First-principles data

| Compound | Space group | Case | measured | Theory | Remark | Result |
|---|---|---|---|---|---|---|
| Zr3TaC2 (zirconium tantalum carbide) | P-3m1, no. 164 | - | - | r²SCAN | - | density of states within about 0.4 eV of the Fermi level 0.695 states/eV per atom |
| Y6NbO12 | R-3 | - | - | LDA | - | density of states within about 0.4 eV of the Fermi level 0.582 states/eV per atom |
| Ca2SiTe4 | Imma, no. 74 | ordered, space group Imma, 62% unlike pairs | - | r²SCAN-L | - | density of states within about 0.4 eV of the Fermi level 0.299 states/eV per atom |
| intermetallic Ni2Pd2Au3In2 | P1, no. 1 | Cm atomic arrangement | - | HSEsol+SOC | - | density of states within about 0.4 eV of the Fermi level 0.341 states/eV per atom |
| intermetallic Rh2Au4In7Sn | Pm, no. 6 | - | - | HSE | - | density of states within about 0.4 eV of the Fermi level 0.316 states/eV per atom |
| WMo2O8 (tungsten molybdenum oxide) | P-3m1, no. 164 | - | - | LDA | - | density of states within about 0.4 eV of the Fermi level 0.278 states/eV per atom |
| intermetallic BaSrMg5Cu5 | Pmmm, no. 47 | - | - | BEEF-vdW | - | density of states within about 0.4 eV of the Fermi level 0.518 states/eV per atom |
| AlTeS | P21/c, no. 14 | with the lattice vectors of InTeS | - | PBEsol+D3(BJ) | - | density of states within about 0.4 eV of the Fermi level 0.212 states/eV per atom |
| As9Se4S2 | P-1, no. 2 | - | - | r²SCAN | - | density of states within about 0.4 eV of the Fermi level 0.304 states/eV per atom |
| Ni7AuIn4 | P-6m2 | - | - | r²SCAN | - | density of states within about 0.4 eV of the Fermi level 0.703 states/eV per atom |
| intermetallic Sc5Sn3 | P63/mcm, no. 193 | - | - | GGA-PBEsol | - | density of states within about 0.4 eV of the Fermi level 0.772 states/eV per atom |
| Fe2CoNiB4 (iron cobalt nickel boride) | Pm, no. 6 | Amm2 atomic arrangement | - | TM | - | density of states within about 0.4 eV of the Fermi level 0.458 states/eV per atom; spin polarisation near the Fermi level -2.47 %; largest spin moment on one atom 1.036 μB |
| MnCuSi (manganese copper silicide) | Cm, no. 8 | - | - | GGA-PBEsol | doubtful | density of states within about 0.4 eV of the Fermi level 0.578 states/eV per atom; spin polarisation near the Fermi level -21.27 %; largest spin moment on one atom 1.790 μB |
| intermetallic Zr3Co3Zn2Hg | Amm2, no. 38 | under biaxial strain of -1.5% in the (001) plane | - | HISS | - | density of states within about 0.4 eV of the Fermi level 0.350 states/eV per atom; spin polarisation near the Fermi level 18.57 %; largest spin moment on one atom 1.828 μB |
| Mo2InGaO8 | Imm2 | at 2.5 GPa | - | LAK | - | density of states within about 0.4 eV of the Fermi level 0.203 states/eV per atom; spin polarisation near the Fermi level 92.34 %; largest spin moment on one atom 1.279 μB |
| AuSbAs | P213, no. 198 | - | - | PBEsol+SOC | - | density of states within about 0.4 eV of the Fermi level 0.399 states/eV per atom |
| NbMoSi (niobium molybdenum silicide) | Pnma, no. 62 | - | - | OFR2 | - | density of states within about 0.4 eV of the Fermi level 0.677 states/eV per atom |
| Y4Ir7Pb6 | Im-3m | - | - | GGA-PBEsol | - | density of states within about 0.4 eV of the Fermi level 0.407 states/eV per atom; shear modulus (Hill average) 73.19 GPa; Young's modulus (Hill average) 187.6 GPa; elastic constant C11 244.8 GPa; elastic constant C12 92.00 GPa; elastic constant C44 71.11 GPa |
| Ba6Bi3N2 (barium bismuth nitride) | I4/mmm, no. 139 | - | - | r²SCAN | - | density of states within about 0.4 eV of the Fermi level 1.193 states/eV per atom |
| Ta4MoRuC2N4 | Cm, no. 8 | under biaxial strain of +1% in the (001) plane | - | optPBE-vdW | - | density of states within about 0.4 eV of the Fermi level 0.451 states/eV per atom; energy relative to the unstrained cell 2.845 meV/atom; mean in-plane stress, positive in tension 4.066 GPa |
| intermetallic CsIn3 | I-4m2, no. 119 | - | - | revTPSS | - | density of states within about 0.4 eV of the Fermi level 0.162 states/eV per atom |
| intermetallic In8Pb3 | C2/m, no. 12 | - | - | GGA-PBEsol | doubtful: the k-mesh, or the interpolation on it, may be too coarse | density of states within about 0.4 eV of the Fermi level 0.422 states/eV per atom |
| Ba3Au2Zn2P4 | P-3m1 | -1% biaxial strain in the (0001) plane | - | optB88-vdW | - | density of states within about 0.4 eV of the Fermi level 0.167 states/eV per atom |
| MnFe2Si | P42/mmc | - | - | r²SCAN | - | density of states within about 0.4 eV of the Fermi level 0.660 states/eV per atom; spin polarisation near the Fermi level 80.27 %; largest spin moment on one atom 3.221 μB; energy relative to the Fm-3m order 84.06 meV/atom |
| NbMoTi2O8 (niobium molybdenum titanium oxide) | C222, no. 21 | - | - | r²SCAN | - | density of states within about 0.4 eV of the Fermi level 0.230 states/eV per atom; spin polarisation near the Fermi level 78.36 %; largest spin moment on one atom 2.187 μB |
| Fe4B3 | C2/c | +3% shear strain between [001] and [010] | - | GGA-PBEsol | - | density of states within about 0.4 eV of the Fermi level 0.687 states/eV per atom; spin polarisation near the Fermi level -31.00 %; largest spin moment on one atom 1.719 μB; energy relative to the unstrained cell 2.977 meV/atom; shear stress 3.831 GPa |
| W2Mo2CrN5 (tungsten molybdenum chromium nitride) | P3m1, no. 156 | ordered, space group P3m1, 9% unlike pairs | - | GGA-PBEsol | - | density of states within about 0.4 eV of the Fermi level 0.634 states/eV per atom |
| Zr3Bi2As (zirconium bismuth arsenide) | Cmcm, no. 63 | with the lattice vectors of Zr3Bi2Sb | - | GGA-PBEsol | - | density of states within about 0.4 eV of the Fermi level 0.600 states/eV per atom; shear modulus (Hill average) 54.89 GPa; Young's modulus (Hill average) 134.4 GPa; Poisson's ratio (Hill average) 0.224; longitudinal speed of sound in a polycrystal 4.172 km/s; transverse speed of sound in a polycrystal 2.487 km/s |
| intermetallic ScCo2Sn | P4/mmm, no. 123 | ordered, space group P4/mmm, 33% unlike pairs | ScCo2Sn (Fm-3m): ordered moment 0.55 μB (for Co, magnetization at 5 K) | r²SCAN | - | density of states within about 0.4 eV of the Fermi level 0.435 states/eV per atom; spin polarisation near the Fermi level 11.48 %; largest spin moment on one atom 1.044 μB |
| intermetallic HfZn3AlGa2 | P1, no. 1 | - | - | r²SCAN | - | density of states within about 0.4 eV of the Fermi level 0.262 states/eV per atom; energy relative to the C2/m order with 67% unlike pairs 2.317 meV/atom |
| intermetallic CrWCo10 | Cm, no. 8 | - | - | GGA-PBEsol | doubtful | density of states within about 0.4 eV of the Fermi level 1.199 states/eV per atom; spin polarisation near the Fermi level -13.54 %; largest spin moment on one atom 1.433 μB |
| intermetallic Mn14CrCo | P4/mmm, no. 123 | at 4 GPa | - | r²SCAN | - | density of states within about 0.4 eV of the Fermi level 1.309 states/eV per atom |